DFT results

| Compound | Space group | Theory | Result | measured |
|---|---|---|---|---|
| cubic RbBH4 | F-43m | DFT-PBE | a-axis length 7.035 Å | - |
| Co2Al5 | P63/mmc | optB86b-vdW | net magnetization 0.00 μ_B/atom | - |
| alpha-Dy₂S₃ | - | DFT (LDA) | mean atomic volume 20.1 Å3/atom | volume = 21.38 Å³/atom (diffraction) |
| Sn₂Na₃ClF₆ | R3̄c, no. 167 | DFT-PBEsol | formation energy from the elements -2.37 eV atom⁻¹ | - |
| forsterite (Mg₂SiO₄) | - | DFT-r2SCAN | mean atomic volume 10.3 Å3/atom | volume = 10.37 Å³/atom (295 K, diffraction) |
| CdP₄ | P2₁/c, no. 14 | r²SCANh | calculated smallest direct gap 1.25 eV | band gap = 0.91 eV |
| NiAs-type SnAu | - | optB88-vdW | mean atomic volume 23.9 Å3/atom | volume = 22.35 Å³/atom (diffraction) |
| antimonselite (Sb₂Se₃) | - | PBE+D3 | highest Γ phonon frequency (with NAC) 215 1/cm | - |
| TmPO4 | I41/amd | rVV10 | bulk modulus 154 GPa | bulk modulus = 144 GPa (zircon, 300 K, high-pressure XRD) |
| rock-salt PbTe | Fm-3m | DFT-PBEsol | a-axis length 6.444 Å | a = 6.46 Å (cubic, 298 K) |
| alpha-SnO | P4/nmm | DFT-PBE | formation energy from the elements -1.26 eV atom⁻¹ | formation enthalpy = -285.8 kJ/mol (298 K) |
| GdAg2 | I4/mmm | DFT-r2SCAN | mean atomic volume 21.8 Å3/atom | volume = 21.84 Å³/atom (diffraction) |